{"formula": "Sn3S4Se2", "sg": "C2/m", "case": "C2/m order with 39% unlike pairs", "xc": "HSE06+D3(BJ)", "calculated band gap [eV]": 1.51}
{"formula": "KAgVO3", "sg": "Cmcm", "xc": "PBE+U", "volume [Å³/atom]": 15.8}
{"formula": "Ag5NiSn2", "sg": "Pmm2", "case": "at 6 GPa", "xc": "PET-MAD-S 1.6 (machine-learned potential)", "volume [Å³/atom]": 16.8}
{"formula": "GaAlN2", "sg": "P3m1", "case": "+3% biaxial strain in the (0001) plane", "xc": "PBEsol", "lattice constant a [Å]": 3.241, "lattice constant c [Å]": 5.016, "density [g/cm³]": 4.540, "mean distance to the nearest neighbour [Å]": 1.931, "shortest distance from Ga to its first shell of neighbours [Å]": 1.968, "longest distance from Ga to its first shell of neighbours [Å]": 1.968}
{"formula": "SnYSbTe4", "case": "sheet", "xc": "PBE", "mean distance to the nearest neighbour [Å]": 3.071, "height between the outermost atoms [Å]": 11.02, "lattice constant a [Å]": 4.395, "mean distance from the Y site to its 6 nearest neighbours [Å]": 3.108}
{"formula": "tetragonal SrRuO3", "sg": "I4/mcm", "case": "biaxial ε_∥ = +2.4%, (001) plane", "xc": "PBEsol", "magnetic moment [μB/atom]": 0.33, "observed": "unstrained SrRuO3 (Pnma): saturation moment per atom 0.32 μB"}
{"formula": "NbSe2", "case": "sheet, -0.5% in-plane biaxial strain", "xc": "PET-OMat-S (machine-learned potential)", "energy relative to the unstrained cell [meV/atom]": 0.508, "mean in-plane stress, positive in tension [N/m]": -0.477}
{"formula": "AlB7P8", "sg": "Imm2", "case": "at 1 gigapascals", "xc": "PBE+D3(BJ)", "lattice constant a [Å]": 3.262, "lattice constant b [Å]": 26.63, "lattice constant c [Å]": 5.752, "density [g/cm³]": 2.329, "mean distance to the nearest neighbour [Å]": 1.877, "shortest distance from Al to its first shell of neighbours [Å]": 2.062}
{"formula": "LiTaO3", "sg": "P4/mbm", "xc": "PBE", "energy relative to the Pnma structure [meV/atom]": -17.65}
{"formula": "Sc2Ge2Te5", "sg": "P-3m1", "xc": "rev-vdW-DF2", "calculated smallest direct gap [eV]": 0.759}
{"formula": "CdFeNb2O7", "sg": "Ima2", "xc": "PBE+U", "formation energy [eV/atom]": -2.43}
{"formula": "MnFePt6", "sg": "P4/mmm", "case": "+0.5% strain applied along the [110] axis", "xc": "PBEsol", "volume [Å³/atom]": 14.5}
{"formula": "YSc4AlN6", "sg": "P4mm", "case": "biaxial ε_∥ = -1%, (001) plane", "xc": "PBEsol", "energy relative to the unstrained cell [meV/atom]": 2.885, "mean in-plane stress, positive in tension [GPa]": -3.888}
{"formula": "ordered Sc0.875In0.125N", "sg": "P2/m", "case": "-1.2% strain applied along the [001] axis", "xc": "PBE", "lattice constant a [Å]": 5.577, "lattice constant b [Å]": 3.222, "lattice constant c [Å]": 10.51, "density [g/cm³]": 4.830, "mean distance to the nearest neighbour [Å]": 2.244, "shortest distance from N to its first shell of neighbours [Å]": 2.214}
{"formula": "zinc-blende GaAs", "sg": "F-43m", "case": "biaxial ε_∥ = +1%, (001) plane", "xc": "PBE", "remark": "without LO-TO splitting", "highest zone-center phonon [cm-1]": 253, "observed": "unstrained GaAs (F-43m): highest zone-centre phonon 267.5 cm⁻¹ (zone-centre TO phonon)"}
{"formula": "SrNi2As2", "sg": "I4/mmm", "case": "biaxial ε_∥ = +2%, (001) plane", "xc": "RPBE", "remark": "without LO-TO splitting", "highest zone-center phonon [cm-1]": 203}